DFT results

formula	space group	system	method	remark	result	experiment
HfRe2S3Se2Te	Cm	-1.6% equibiaxial strain in (001)	rev-vdW-DF2	-	energy relative to the unstrained structure 6.534 meV/atom; average in-plane stress (σ_xx + σ_yy)/2 (tensile > 0) -3.204 GPa	-
Cu2Ag7	P-31m	at a pressure of 12 GPa	HSE03	-	density of states within about 0.2 eV of the Fermi energy 0.199 states/eV per atom	-
SnVF5	Immm	opposite spins on successive (110) layers	PBEsol	-	magnetic moment 0.00 μB per atom	-
RhCo3Ag3Au	P-4m2	-	MACE-MPA-0 (machine-learned potential)	-	second-order elastic constant C11 137.7 GPa; second-order elastic constant C12 162.2 GPa; second-order elastic constant C13 128.3 GPa; second-order elastic constant C33 186.9 GPa; second-order elastic constant C44 62.12 GPa	-
TiCo2B4	Immm	-	RPA@r²SCAN	-	formation energy -0.55 eV atom⁻¹	-
KHg4Bi3	P4/mmm	-1.5% equibiaxial strain in (001)	OFR2	doubtful	density of states within about 0.2 eV of the Fermi energy 0.411 states/eV per atom	-
In2Ga2AsSb3	P4mm	-	PET-OMAD-S (machine-learned potential)	-	formation energy 0.06 eV atom⁻¹	-
WNb3S7Te	Pm	-1.2% equibiaxial strain in (001)	v2-sregTM	-	density of states within about 0.4 eV of the Fermi energy 0.595 states/eV per atom	-
Zr2CrAg	P4/mmm	+1% equibiaxial strain in (001)	vdW-DF-cx	-	computed E_gap 0.00 eV	-
Ti4CdSiC2	P-6m2	at the lattice parameters of Ti4InSiC2	PBEsol	-	second-order elastic constant C33 277.9 GPa; second-order elastic constant C44 81.80 GPa; polycrystalline Poisson's ratio ν (Hill average) 0.234; speed of sound (longitudinal, polycrystalline) 7.097 km/s; transverse sound velocity v_t of the polycrystalline aggregate 4.183 km/s; elastic Debye temperature θ_D 577.8 K	-
MgZnO2	Cm	-	HSE06@PBE	-	computed lowest direct bandgap 3.649 eV	MgZnO2 (alloy, P63mc): band gap = 4.5 eV (film)
Ba2ZnAl	Imm2	-0.75% biaxial strain in the (100) plane	r2SCAN	-	cell volume per atom 32.3 Å3/atom	-